- C40 VSi$_{2}$ in #180: LDA ρ 4.835 g/cm^3, mean nearest-neighbour distance 2.459 Å, cell length a 4.503 Å, cell length c 6.285 Å, average of the 10 shortest interatomic distances from the V site 2.549 Å [measured: density 4.7 g/cm³ (hexagonal), a = 4.57, c = 6.37 Å (C40)]
- InGaBSb$_{3}$ in #44: PBEsol ρ 5.856 g/cm^3, mean nearest-neighbour distance 2.528 Å, cell length a 4.148 Å, lattice constant b 4.167 Å, cell length c 18.39 Å, average of the 4 shortest interatomic distances from the B site 2.403 Å
- Hf3MoN2 in Imm2: LDA ρ 12.93 g/cm^3, mean nearest-neighbour distance 2.116 Å, cell length a 4.239 Å, lattice constant b 4.460 Å, cell length c 8.963 Å, average of the 3 shortest interatomic distances from the Hf site 2.174 Å
- Nb3AsP2 in Fdd2: r2SCAN ρ 6.983 g/cm^3, mean nearest-neighbour distance 2.553 Å, cell length a 4.775 Å, lattice constant b 14.32 Å, cell length c 11.56 Å
- SnSTe in R3m: PBE+D3(BJ) ρ 6.010 g/cm^3, mean nearest-neighbour distance 2.823 Å, cell length a 3.552 Å, cell length c 21.12 Å, average of the 6 shortest interatomic distances from the Sn site 2.938 Å
- GaAs in R-3m: r2SCAN ρ 5.194 g/cm^3, mean nearest-neighbour distance 2.455 Å, cell length a 4.011 Å, cell length c 19.91 Å, average of the 4 shortest interatomic distances from the As site 2.465 Å [measured: GaAs (F-43m): density 5.3 g/cm³ (298 K)]
- ZrSi$_{5}$C$_{3}$Ge$_{3}$ in #156: PBEsol ρ 4.595 g/cm^3, mean nearest-neighbour distance 2.179 Å, cell length a 3.055 Å, cell length c 21.71 Å, average of the 10 shortest interatomic distances from the Zr site 2.956 Å
- VCr$_{2}$O$_{6}$ in #113: PBEsol ρ 4.891 g/cm^3, mean nearest-neighbour distance 1.871 Å, cell length a 4.453 Å, cell length c 8.594 Å
- SnCu in #123: PBE ρ 7.928 g/cm^3, mean nearest-neighbour distance 2.929 Å, cell length a 3.214 Å, cell length c 3.695 Å, average of the 12 shortest interatomic distances from the Sn site 3.024 Å
- alpha-GeS: rev-vdW-DF2 ρ 4.176 g/cm^3, mean nearest-neighbour distance 2.461 Å, cell length a 10.56 Å, lattice constant b 3.685 Å, cell length c 4.277 Å, average of the 3 shortest interatomic distances from the S site 2.465 Å [measured: density 4.2 g/cm³ (orthorhombic, B16 type), a = 10.47, b = 3.641, c = 4.297 Å (diffraction, on the paper's own axes)]
- WCo$_{2}$ in #164: PBEsol ρ 13.47 g/cm^3, mean nearest-neighbour distance 2.495 Å, cell length a 2.636 Å, cell length c 6.183 Å, average of the 12 shortest interatomic distances from the W site 2.633 Å
- FeNi$_{2}$O$_{4}$ in #227, +1.6% equibiaxial strain in (001): PBE (remark: doubtful) ρ 5.878 g/cm^3, mean nearest-neighbour distance 1.860 Å, minimum first-shell distance around O 1.813 Å, longest center-to-vertex distance in the O coordination polyhedron 2.015 Å, strain perpendicular to the (001) plane -2.678 %
- Zr$_{2}$GeO$_{6}$ in #71: PBEsol ρ 6.278 g/cm^3, mean nearest-neighbour distance 2.115 Å, cell length a 3.521 Å, lattice constant b 4.993 Å, cell length c 10.56 Å, average of the 8 shortest interatomic distances from the Ge site 2.104 Å
- Zr$_{3}$Ge$_{3}$Si$_{6}$N$_{16}$ in #1: r2SCAN ρ 4.235 g/cm^3, mean nearest-neighbour distance 1.770 Å, cell length a 6.072 Å, lattice constant b 8.068 Å, cell length c 8.140 Å, average of the 4 shortest interatomic distances from the Zr site 2.046 Å
- BSb in #156: rev-vdW-DF2 ρ 6.025 g/cm^3, mean nearest-neighbour distance 2.262 Å, cell length a 3.681 Å, cell length c 6.226 Å, average of the 3 shortest interatomic distances from the Sb site 2.262 Å
- zinc-blende InAs in #216, -1% equibiaxial strain in (001): PBEsol ρ 5.636 g/cm^3, mean nearest-neighbour distance 2.628 Å, minimum first-shell distance around In 2.628 Å, longest center-to-vertex distance in the In coordination polyhedron 2.628 Å, strain perpendicular to the (001) plane 1.128 % [measured: unstrained InAs (F-43m): density 5.7 g/cm³]
- BaAuTeF in #129: PBEsol ρ 8.565 g/cm^3, mean nearest-neighbour distance 2.743 Å, cell length a 4.525 Å, cell length c 9.107 Å, average of the 4 shortest interatomic distances from the Au site 2.829 Å
- A15 Nb$_{3}$Ga: PBEsol ρ 8.633 g/cm^3, mean nearest-neighbour distance 2.634 Å, cell length a 5.118 Å, average of the 12 shortest interatomic distances from the Ga site 2.861 Å [measured: a = 5.17 Å (A15)]
- NbWC in #129: r2SCAN ρ 12.18 g/cm^3, mean nearest-neighbour distance 2.099 Å, cell length a 3.214 Å, cell length c 7.623 Å, average distance from the W site to its first coordination shell 2.076 Å
- SnCSi$_{2}$O$_{8}$ in #156: PBEsol ρ 2.493 g/cm^3, mean nearest-neighbour distance 1.533 Å, cell length a 5.279 Å, cell length c 8.689 Å, average of the 4 shortest interatomic distances from the C site 1.368 Å
- Re$_{2}$CoB$_{2}$ in #127: r2SCAN ρ 15.21 g/cm^3, mean nearest-neighbour distance 2.075 Å, cell length a 5.401 Å, cell length c 3.391 Å, average of the 4 shortest interatomic distances from the Co site 2.155 Å
- ScYN$_{2}$ in #123: PBEsol ρ 5.232 g/cm^3, mean nearest-neighbour distance 2.337 Å, cell length a 3.315 Å, cell length c 4.675 Å, average of the 6 shortest interatomic distances from the Y site 2.342 Å
- V$_{4}$Al$_{2}$CO in #164: PBEsol ρ 5.184 g/cm^3, mean nearest-neighbour distance 2.188 Å, cell length a 2.800 Å, cell length c 13.48 Å, average of the 3 shortest interatomic distances from the V site 2.027 Å
- NaCrS2 in C2/m: PBE ρ 3.220 g/cm^3, mean nearest-neighbour distance 2.535 Å, cell length a 6.118 Å, lattice constant b 3.581 Å, cell length c 6.874 Å, lattice angle β of the conventional cell 107.7 degrees [measured: NaCrS2 (caswellsilverite, R-3m): density 3.3 g/cm³ (calculated from cell, X-ray)]
- IrCu$_{3}$ in #65: PBEsol ρ 12.98 g/cm^3, mean nearest-neighbour distance 2.579 Å, cell length a 5.219 Å, lattice constant b 7.223 Å, cell length c 2.598 Å, average of the 12 shortest interatomic distances from the Ir site 2.587 Å
- Hf$_{2}$VTaSi$_{4}$ in #47: PBE ρ 9.096 g/cm^3, mean nearest-neighbour distance 2.602 Å, cell length a 3.678 Å, lattice constant b 4.602 Å, cell length c 7.563 Å, average of the 12 shortest interatomic distances from the Ta site 2.809 Å
- Cs$_{2}$LiInBr$_{6}$ in #225: PBE ρ 4.219 g/cm^3, mean nearest-neighbour distance 2.975 Å, cell length a 11.09 Å, average of the 6 shortest interatomic distances from the Li site 2.820 Å
- Sr$_{2}$HfFeO$_{6}$ in #225, AFM, alternating (111) planes: PBE ρ 6.786 g/cm^3, mean nearest-neighbour distance 2.091 Å
- Sn$_{2}$SeTe in #166: PBEsol ρ 6.452 g/cm^3, mean nearest-neighbour distance 3.023 Å, cell length a 4.330 Å, cell length c 21.11 Å, average of the 6 shortest interatomic distances from the Sn site 3.059 Å
- Ba$_{2}$PbSnO$_{6}$ in #123: PBE ρ 7.396 g/cm^3, mean nearest-neighbour distance 2.285 Å, cell length a 4.274 Å, cell length c 8.562 Å, average of the 12 shortest interatomic distances from the Ba site 3.024 Å
- HfSn$_{3}$O$_{8}$ in #25: PBE ρ 7.779 g/cm^3, mean nearest-neighbour distance 2.043 Å, cell length a 3.547 Å, lattice constant b 7.307 Å, cell length c 5.458 Å, average of the 4 shortest interatomic distances from the Sn site 2.054 Å
- PbCdSSe in #38: rev-vdW-DF2 ρ 7.103 g/cm^3, mean nearest-neighbour distance 2.750 Å, cell length a 4.309 Å, lattice constant b 4.014 Å, cell length c 11.64 Å, average of the 5 shortest interatomic distances from the Cd site 2.894 Å